GaAl4As4Sb (space group Imm2) | r2SCAN meta-GGA | calculated E<sub>gap</sub> 1.45 eV
MnFe<sub>2</sub>S<sub>4</sub> (space group No. 12) | HSE12 | calculated E<sub>gap</sub> 0.00 eV
Sc<sub>4</sub>HfTiIr<sub>6</sub> (space group No. 12), +1% (100) biaxial strain | DFT-LDA | calculated E<sub>gap</sub> 0.00 eV
BaSrC2O6 (space group Pm) | B3PW91 | calculated E<sub>gap</sub> 6.70 eV
Li<sub>2</sub>BaSe<sub>2</sub> (space group No. 139) | HSE06 hybrid DFT | calculated E<sub>gap</sub> 2.60 eV
GaAl<sub>2</sub>N<sub>3</sub> (space group No. 129) | HSE06 hybrid DFT | calculated E<sub>gap</sub> 3.77 eV [observed: GaAl2N3 (alloy, P63mc): band gap 4.87 eV (film, optical transmittance and reflectance)]
ZrFeRhGa (space group No. 216), pressure: 3 GPa | MS-B86bl | calculated E<sub>gap</sub> 0.19 eV
zinc-blende Si<sub>0.5</sub>Ge<sub>0.5</sub> (space group No. 216), +1% strain applied along the [110] axis | DFT (PBEsol) | calculated E<sub>gap</sub> 0.37 eV [observed: Si0.5Ge0.5 (alloy, amorphous): optical gap 1.45 eV (film, hydrogenated a-Si,Ge:H, about 50 at.% Ge, glow discharge, Tauc plot)]
ordered AlP<sub>0.5</sub>As<sub>0.5</sub> (space group No. 156), pressure: 2 GPa | DD-PBE0 | calculated E<sub>gap</sub> 2.30 eV
BaFCl (space group P-6m2) | DFT-LDA | calculated E<sub>gap</sub> 4.62 eV
Cs2BaCaZnSe4 (space group Cm), +3% biaxial strain in the (010) plane | DD-r2SCANH | calculated E<sub>gap</sub> 3.42 eV
chalcopyrite zinc silicon diphosphide (space group No. 122) | HSE06 hybrid DFT | calculated E<sub>gap</sub> 2.02 eV [observed: band gap 2.1 eV (chalcopyrite, earlier experiments on single crystals)]
Be<sub>2</sub>CdHgTe<sub>4</sub> (space group No. 82) | WC | calculated E<sub>gap</sub> 1.21 eV
ZrRu<sub>2</sub>Si (space group No. 225), -1% strain applied along the [001] axis | evGW0@r2SCAN | calculated E<sub>gap</sub> 0.55 eV
Ba<sub>2</sub>HgO<sub>3</sub> (space group No. 166) | r2SCAN0 | calculated E<sub>gap</sub> 4.39 eV
AcAg2BS4 (space group I222), -3.6% uniaxial strain along [100], other dimensions held | HSE06 hybrid DFT | calculated E<sub>gap</sub> 1.47 eV
WAl<sub>5</sub> (space group No. 182) | MS2 | calculated E<sub>gap</sub> 0.00 eV
Rb2AuH (space group R-3m) | DD-PBE0 | calculated E<sub>gap</sub> 3.74 eV
RbKBr<sub>2</sub>F<sub>2</sub> (space group No. 63), +3% (100) biaxial strain | optB86b-vdW | calculated E<sub>gap</sub> 1.92 eV
ScIrGa<sub>2</sub> (space group No. 63), -3% strain applied along the [010] axis | HSE06 hybrid DFT | calculated E<sub>gap</sub> 0.00 eV
CsRb<sub>5</sub>Au<sub>2</sub>Br<sub>4</sub> (space group No. 12), -1% (001) biaxial strain | GW (G₀W₀@r2SCAN) | calculated E<sub>gap</sub> 5.51 eV
Rh<sub>3</sub>Zn (space group No. 123) | HSE12 | calculated E<sub>gap</sub> 0.00 eV
Ba2SrTeO6 (space group R-3) | HSE06 hybrid DFT | calculated E<sub>gap</sub> 5.19 eV
Al2S3 (space group C2/m), -2% biaxial strain in the (001) plane | DFT-LDA | calculated E<sub>gap</sub> 2.10 eV [observed: unstrained Al2S3 (wurtzite): band gap 4.1 eV (298 K)]